crystal; space group; case; method; result; experiment
ZnLi₄N₂; R3̄m; -; HSE06; magnetic moment 0.00 μ_B/atom; -
U₂Ce₃O₁₀; C2/m; -; r²SCAN+U; formation energy from the elements -3.76 eV atom⁻¹; -
CrMn₃RbO₈; P2/m; -; HSE06; calculated minimum direct band gap 3.59 eV; -
BeB₂; F4̄3m; -; PBE; magnetic moment 0.00 μ_B/atom; -
HgO; P4₂/ncm; gap: HSE06, wavelength: 589, thickness: 500; r²SCAN with independent particles and HSE06's gap, where absorption reaches 1 per μm; photon energy at which the absorption coefficient reaches 1 μm⁻¹ 3.48 eV; -
Ca₂PoI₂; R3̄m; -; rev-vdW-DF2; magnetic moment 0.00 μ_B/atom; -
LaBr₃; P6₃/mmc; -; r²SCAN+D4; V/N 41.3 Å3/atom; LaBr3 (P63/m): volume = 30.98 Å³/atom (diffraction)
Rb2NbSbO6; Fm-3m; -; r2SCAN; V/N 13.1 Å3/atom; -
Sn₂Mg₄Cs; R3̄m; -; r2SCAN; magnetic moment 0.00 μ_B/atom; -
BaCuO2; Cmcm; -; PBE+D3; V/N 16.1 Å3/atom; -
ZnRb₃H₅; I4/mcm; -; r2SCAN; "ρ 3.05 g/cm³; formation energy ΔE_cp relative to the most competing phases 0 meV atom⁻¹; cohesive energy per atom 2.02 eV atom⁻¹"; -
Pd₆TbLi; Fm3̄m; -; r2SCAN; "ρ 10.44 g/cm³; formation energy ΔE_cp relative to the most competing phases 73 meV atom⁻¹; DOS at E_F 0.76 per eV per atom"; -
FeMn₃Nb₂; Ama2; -; r2SCAN; V/N 14.3 Å3/atom; -
ULiN₂; I4₁/amd; -; r2SCAN; calculated minimum direct band gap 0.91 eV; -
Cu₂CsClF₅; Cc; -; r2SCAN; magnetic moment 0.00 μ_B/atom; -
CrRbS₂; R3̄m; -; r²SCAN+rVV10; formation energy from the elements -1.24 eV atom⁻¹; -